{"compound": "Mg-Cu-Tl compound Mg3Cu2Tl", "space_group": "P4/mmm, No. 123", "method": "HSE06", "remark": "without LO-TO splitting", "highest phonon wavenumber at q = 0 (without LO–TO splitting) [cm⁻¹]": 258}
{"compound": "Li2ThSnSe4", "space_group": "P2/m", "method": "r2SCAN", "calculated direct gap E_g,dir [eV]": 1.277}
{"compound": "Fe2RuZn3", "space_group": "P4/mmm", "method": "HSE06", "remark": "doubtful: the cell isn't fully relaxed", "calculated energy gap [eV]": 0.00}
{"compound": "Hf2Sn3S10", "space_group": "P-3m1", "method": "HISS", "calculated energy gap [eV]": 2.33}
{"compound": "Ta-Os compound TaOs3", "space_group": "Pm-3m, No. 221", "method": "HSE06", "DOS near E_F (about ±0.2 eV) [states/eV per atom]": 0.814, "Fermi velocity averaged over the Fermi surface [10⁵ m/s]": 5.736}
{"compound": "Ti-Zn compound Ti4Zn", "space_group": "I4/mmm, No. 139", "method": "vdW-DF3-opt2", "DOS near E_F (about ±0.2 eV) [states/eV per atom]": 1.327}
{"compound": "HfTeS4", "space_group": "C2/m, No. 12", "method": "rVV10", "remark": "doubtful", "electron band mass [m_e]": 0.21}
{"compound": "CdAgCuSiS2Te2", "space_group": "C2, No. 5", "method": "GW (G₀W₀@HSE06)", "calculated energy gap [eV]": 1.24}
{"compound": "Ga2Rb2SeTe3", "space_group": "C2, No. 5", "method": "HSE06", "average volume per atom [Å³/atom]": 36.7}
{"compound": "Pb2La2S3OCl2", "space_group": "Pm, No. 6", "method": "PBEsol", "remark": "doubtful: the cell and its end members may not have kept one structure", "mixing enthalpy with respect to P21/m LaPbO2Cl and P21/m LaPbS2Cl [meV/atom]": 15.22}
{"compound": "Ti-Nb compound TiNb4", "space_group": "R-3m, No. 166", "method": "LDA", "average volume per atom [Å³/atom]": 17.1}
{"compound": "Mo-Pt compound MoPt2", "space_group": "I4/mmm, No. 139", "method": "MACE-MPA-0 (machine-learned potential)", "average volume per atom [Å³/atom]": 15.9, "experiment": "MoPt2 (Immm): volume 15.06 Å³/atom (diffraction)"}
{"compound": "Zn-Zr compound ZnZr", "space_group": "P4/nmm, No. 129", "method": "vdW-DF-cx", "DOS near E_F (about ±0.2 eV) [states/eV per atom]": 0.720, "Fermi velocity averaged over the Fermi surface [10⁵ m/s]": 3.686}
{"compound": "tantalum aluminum carbide Ta2AlC", "space_group": "R3m, No. 160", "system": "with the lattice vectors of Ta2InC", "method": "r2SCAN", "remark": "without LO-TO splitting", "highest phonon wavenumber at q = 0 (without LO–TO splitting) [cm⁻¹]": 614}
{"compound": "NbTi3C2N2", "space_group": "Pmm2, No. 25", "method": "PET-OMat-S (machine-learned potential)", "ΔE_f [eV atom⁻¹]": -0.77}
{"compound": "InS", "space_group": "Pnnm", "system": "-0.5% biaxial strain in the (100) plane", "method": "HSE06", "calculated energy gap [eV]": 2.30, "experiment": "unstrained InS (orthorhombic, Pnnm): band gap 2.11 eV (single crystal, 10 K, optical absorption)"}
{"compound": "CuAlSO", "space_group": "P2/m", "method": "MACE-MPA-0 (machine-learned potential)", "average volume per atom [Å³/atom]": 13.5}
{"compound": "Nb-Cr-Mo compound Nb2Cr3Mo", "space_group": "R-3m, No. 166", "system": "(0001) biaxial strain, ε = -0.5%", "method": "AM05", "DOS near E_F (about ±0.2 eV) [states/eV per atom]": 1.189}
{"compound": "titanium gold boride TiAuB", "space_group": "Cmcm, No. 63", "system": "with the lattice vectors of TiCuB", "method": "HSE06", "DOS near E_F (about ±0.2 eV) [states/eV per atom]": 0.236}
{"compound": "titanium selenide TiSe2", "space_group": "P21/c, No. 14", "method": "HSE06", "calculated energy gap [eV]": 0.47, "experiment": "TiSe2 (1T, normal (undistorted) phase, P-3m1): band gap 0.08 eV (single crystal, ARPES)"}
{"compound": "calcium magnesium oxide Ca2MgO3", "space_group": "P-3m1, No. 164", "method": "PBEsol+D3(BJ)", "elastic Debye temperature θ_D [K]": 732.3}
{"compound": "WVSi2", "space_group": "P4mm", "method": "PET-OMAD-S (machine-learned potential)", "elastic modulus C44 [GPa]": 139.3, "VRH Poisson's ratio": 0.266, "v_L (polycrystal) [km/s]": 6.262, "polycrystalline transverse sound velocity [km/s]": 3.536, "elastic Debye temperature θ_D [K]": 494.2}
{"compound": "NbVAu2", "space_group": "P4/mmm", "method": "LDA", "DOS near E_F (about ±0.4 eV) [states/eV per atom]": 1.097}
{"compound": "tantalum tungsten vanadium carbide TaWV2C4", "space_group": "P2/m, No. 10", "method": "PBEsol", "remark": "without LO-TO splitting", "highest phonon wavenumber at q = 0 (without LO–TO splitting) [cm⁻¹]": 729}